DFT results

* trigonal Rh₂Ga₂Ge [P3̄m1, No. 164], on the lattice of Co2Ga2Ge: r2SCAN average DOS within approximately ±0.2 eV of the Fermi level 0.325 states/eV per atom
* cuprite (Cu₂O): HISS calculated band gap 2.79 eV [experimental value: band gap 2.0 eV (0 K)]
* tetragonal Al₄NP₂As [P4̄m2, No. 115]: HSE06 Debye temperature derived from elastic moduli 545.1 K
* trigonal Ga₂Al₄N₅P [P3m1, No. 156], +1.5% biaxial strain in the (11-20) plane: r2SCAN average DOS within approximately ±0.4 eV of the Fermi level 0.046 states/eV per atom, strain energy E_s 5.955 meV per atom, ⟨σ_∥⟩ (tension positive) 5.236 GPa
* hexagonal BaHOI [P6₃mc, No. 186]: MACE-MPA-0 (machine-learned potential) bulk elastic modulus 24 GPa
* rhombohedral BaCa₂Ta₂O₈ [R3m, No. 160]: r2SCAN (remark: doubtful: the cell and its end members may not have kept one structure) E_mix (ref. Ba₃Ta₂O₈ and Ca₃Ta₂O₈, both R3̄m) 64.03 meV per atom
* LaGe2TaO8 [I-4]: r2SCAN hole conductivity effective mass (directional harmonic mean) 1.401 m₀
* rhombohedral In₂Ga₂P₃Sb [R3m, No. 160]: PBEsol C33 128.8 GPa, C44 30.91 GPa, ν (Hill average) 0.278, empirical Vickers hardness estimate 5.113 GPa, polycrystalline longitudinal sound velocity 4.748 km s⁻¹, shear sound speed (polycrystalline) 2.634 km s⁻¹
* BaAg2Sn [R-3m]: MS-PBEl formation energy per atom -0.39 eV per atom
* cuprostibite (Cu₂Sb): SevenNet-l3i5 (machine-learned potential) volume 16.5 Å^3/atom [experimental value: volume 16.28 Å³/atom (diffraction)]
* cubic MgSc₂In [Fm3̄m, No. 225]: HSE03 volume 22.4 Å^3/atom
* chalcopyrite CdGeP2 [I-42d]: PBE0 volume 22.4 Å^3/atom [experimental value: volume 22.15 Å³/atom (diffraction)]
* cubic MgGaPd₂ [Fm3̄m, No. 225]: r2SCAN mass density 8.554 g/cm³, avg. NN distance r_NN 2.684 Å, a 6.200 Å, Ga-site bond length averaged over the 8 nearest neighbours 2.684 Å
* monoclinic CaBiSe₃ [C2/m, No. 12]: LDA effective mass of electrons 0.38 m₀
* monoclinic V₂TaCrNb₂C₆ [C2, No. 5]: MACE-MPA-0 (machine-learned potential) (remark: not the ground state) formation energy per atom -0.41 eV per atom
* RbKAgAs [P21/m]: PBEsol bulk elastic modulus 22 GPa
* monoclinic InSeO₃F [P2₁/m, No. 11]: PBEsol hole conductivity effective mass (directional harmonic mean) 1.335 m₀
* monoclinic AlIn₃NP₂As [Pm, No. 6]: SOGGA11 volume 21.8 Å^3/atom
* hexagonal LaYO₃ [P6₃/mmc, No. 194]: r2SCAN formation energy per atom -3.75 eV per atom
* triclinic Lu₄Se₅S [P1̄, No. 2]: r2SCAN bulk elastic modulus 53 GPa
* tetragonal Fe₈Co₂SnSi [I4/mmm, No. 139]: LDA magnetic moment per atom 1.66 μB/atom
* orthorhombic FeSbS [Pmn2₁, No. 31]: HSE06 calculated band gap 0.00 eV
* cubic Cu₃In [Pm3̄m, No. 221]: LDA volume 13.3 Å^3/atom
* orthorhombic KCuTe [Cmcm, No. 63]: r2SCAN+D3(BJ)-ATM formation energy per atom -0.53 eV per atom